DFT (r2SCAN) run on ZnTh2 in I4/mcm finished: lattice constant a = 7.656 Å, lattice constant c = 5.509 Å [expt.: a = 7.6 Å]
DFT (PBEsol) run on AgAl3, (11-20) film, about 10 Å thick finished: lattice constant a = 4.951 Å, lattice constant b = 9.224 Å, mean distance to the nearest neighbour = 2.728 Å, height between the outermost atoms = 8.498 Å
DFT (PBEsol) run on HfZrN2 in P4/mmm finished: lattice constant a = 3.196 Å, lattice constant c = 4.527 Å, density = 10.69 g/cm³, mean distance to the nearest neighbour = 2.260 Å, shortest distance between two atoms = 2.260 Å
DFT (PBE) run on zinc-blende indium arsenide in F-43m, selenium atom occupying an arsenic lattice site, sublattice concentration 1/16 finished: lattice constant a = 6.199 Å, mean distance from the doped site to its 4 nearest neighbours = 2.788 Å, change in volume per atom = 1.246 %
DFT (r2SCAN) run on Sn2GeSSe5, nanosheet finished: lattice constant a = 3.739 Å, lattice constant b = 19.40 Å, height between the outermost atoms = 3.220 Å
DFT (PBE) run on α-cobalt(II) sulfate, chlorine atom occupying an oxygen lattice site (1-fold site), sublattice concentration 1/24 finished: lattice constant a = 5.510 Å, lattice constant b = 8.054 Å, lattice constant c = 6.837 Å, mean distance from the doped site to its nearest neighbour = 2.343 Å, change in volume per atom = 8.428 %
DFT (PBEsol) run on MoCaBa2O6 in Fm-3m finished: lattice constant a = 8.352 Å, density = 5.777 g/cm³, mean distance to the nearest neighbour = 2.159 Å, shortest distance between two atoms = 1.916 Å [expt.: a = 8.38 Å (diffraction)]
DFT (PBE) run on pyrochlore lanthanum dititanate in Fd-3m finished: lattice constant a = 10.48 Å
DFT (PBEsol) run on Mg2GeSiO6 in R3 finished: lattice constant a = 4.860 Å, lattice constant c = 13.63 Å
DFT (PBEsol) run on RbNiCl3 (rubidium nickel chloride) in P6_3/mmc, lithium atom occupying a nickel lattice site, sublattice concentration 1/6 finished: lattice constant a = 6.850 Å, lattice constant c = 5.831 Å, mean distance from the doped site to its 6 nearest neighbours = 2.510 Å, change in volume per atom = -0.651 %
DFT (PBE) run on Zn2MgO3 in Pmm2, nitrogen atom occupying an oxygen lattice site (site 4 of 4), sublattice concentration 1/24 finished: lattice constant a = 3.283 Å, lattice constant b = 9.772 Å, lattice constant c = 4.605 Å, mean distance from the doped site to its 4 nearest neighbours = 2.023 Å, change in volume per atom = 0.362 %
DFT (PBE) run on Ni2Co3Si10 in C2/m finished: lattice constant a = 12.64 Å, lattice constant b = 3.808 Å, lattice constant c = 9.324 Å, density = 4.887 g/cm³, mean distance to the nearest neighbour = 2.317 Å, β of the conventional cell = 119.5 °
DFT (PBE) run on In5As2Sb3 in Cm, selenium atom occupying an antimony lattice site (site 3 of 3), sublattice concentration 1/9 finished: lattice constant a = 7.939 Å, lattice constant b = 4.571 Å, lattice constant c = 18.73 Å, mean distance from the doped site to its 4 nearest neighbours = 2.805 Å, change in volume per atom = -0.302 %
DFT (r2SCAN) run on Al2In4As5Sb in P1, tin atom occupying an aluminum lattice site (site 1 of 2), sublattice concentration 1/4 finished: lattice constant a = 4.344 Å, lattice constant b = 7.444 Å, lattice constant c = 11.33 Å, mean distance from the doped site to its 4 nearest neighbours = 2.719 Å, change in volume per atom = 2.813 %
DFT (PBEsol) run on α-calcium finished: lattice constant a = 5.439 Å, density = 1.654 g/cm³, mean distance to the nearest neighbour = 3.846 Å, shortest distance between two atoms = 3.846 Å [expt.: a = 5.58 Å, density 1.55 g/cm³ (fc cubic, 293 K)]
DFT (PBEsol) run on MnTe in P63/mmc (remark: not the ground state) finished: lattice constant a = 4.118 Å, lattice constant c = 5.679 Å, density = 7.271 g/cm³, mean distance to the nearest neighbour = 2.769 Å, shortest distance between two atoms = 2.769 Å [expt.: a = 4.116, c = 6.661 Å (polycrystal, 4 K, neutron powder diffraction); MnTe (hexagonal, P63/mmc): density 6 g/cm³ (298 K)]
DFT (PBEsol) run on Tl2SiF6 (thallium hexafluorosilicate) in Fm-3m, zinc atom occupying a thallium lattice site, sublattice concentration 1/8 finished: lattice constant a = 8.428 Å, mean distance from the doped site to its 12 nearest neighbours = 2.911 Å, change in volume per atom = 0.990 %
DFT (PBEsol) run on rock-salt NaBr in Fm-3m finished: lattice constant a = 5.915 Å, density = 3.302 g/cm³, mean distance to the nearest neighbour = 2.958 Å, mean distance from Br to its 6 nearest neighbours = 2.958 Å [expt.: a = 5.96 Å (cubic, single crystal), density 3.203 g/cm³ (cubic, 298 K)]
DFT (PBEsol) run on ZrTiSi2 in Pmc21 finished: lattice constant a = 3.698 Å, lattice constant b = 5.136 Å, lattice constant c = 6.736 Å, density = 5.068 g/cm³, mean distance to the nearest neighbour = 2.528 Å, shortest distance between two atoms = 2.419 Å
DFT (PBE) run on GaInN2 in P3m1 finished: lattice constant a = 3.398 Å, lattice constant c = 5.561 Å
DFT (PBEsol) run on Hf3Si3N8 in R3 finished: lattice constant a = 9.133 Å, lattice constant c = 6.667 Å
DFT (PBE) run on ceria (CeO2) in Fm-3m, Nd substituting for Ce, 1 in 8 finished: lattice constant a = 5.462 Å, mean distance from the doped site to its 8 nearest neighbours = 2.370 Å, change in volume per atom = -0.099 %
DFT (LDA) run on Ga2NP in P-4m2, oxygen atom occupying a nitrogen lattice site, sublattice concentration 1/8 finished: lattice constant a = 3.516 Å, lattice constant c = 4.884 Å, mean distance from the doped site to its 4 nearest neighbours = 2.125 Å, change in volume per atom = 0.680 %
DFT (PBEsol) run on CoCuAl in F-43m, Ni substituting for Co, 1 in 8 finished: lattice constant a = 5.470 Å, mean distance from the doped site to its 4 nearest neighbours = 2.375 Å, change in volume per atom = 0.294 %
DFT (PBEsol) run on Si8C5Ge3 in P-4, arsenic atom occupying a carbon lattice site (site 4 of 4), sublattice concentration 1/10 finished: lattice constant a = 4.919 Å, lattice constant c = 9.425 Å, mean distance from the doped site to its 4 nearest neighbours = 2.388 Å, change in volume per atom = 3.977 %
DFT (PBE) run on SnGe5Si2 in R3m finished: lattice constant a = 4.095 Å, lattice constant c = 40.31 Å
DFT (r2SCAN) run on TiSiC2 in P1 finished: lattice constant a = 3.192 Å, lattice constant b = 3.192 Å, lattice constant c = 21.27 Å
DFT (PBEsol) run on SnPb5Se6 in C2/m finished: lattice constant a = 7.425 Å, lattice constant b = 12.86 Å, lattice constant c = 7.427 Å, density = 8.087 g/cm³, mean distance to the nearest neighbour = 3.005 Å, β of the conventional cell = 109.5 °
PBE+D3(BJ) run on montroydite (mercury(II) oxide) finished: lattice constant a = 6.673 Å, lattice constant b = 5.657 Å, lattice constant c = 3.644 Å [expt.: a = 6.612, b = 5.52, c = 3.521 Å (on the paper's own axes)]
DFT (LDA) run on chalcopyrite copper gallium diselenide, platinum atom occupying a copper lattice site, (001)-oriented, in-plane biaxial strain of +0.75%, 1 of 8 sites doped finished: lattice constant a = 5.565 Å, lattice constant c = 10.97 Å, mean distance from the doped site to its 4 nearest neighbours = 2.438 Å, change in volume per atom = 0.986 %
DFT (PBE) run on ZnTe in F-43m, Al substituting for Zn, 3.7% Al finished: lattice constant a = 6.198 Å, mean distance from the doped site to its 4 nearest neighbours = 2.688 Å, change in volume per atom = 0.916 %
DFT (PBE) run on ScCl3 (scandium chloride), nanosheet finished: lattice constant a = 6.479 Å, mean distance to the nearest neighbour = 2.507 Å, height between the outermost atoms = 2.862 Å, mean distance from Sc to its 6 nearest neighbours = 2.507 Å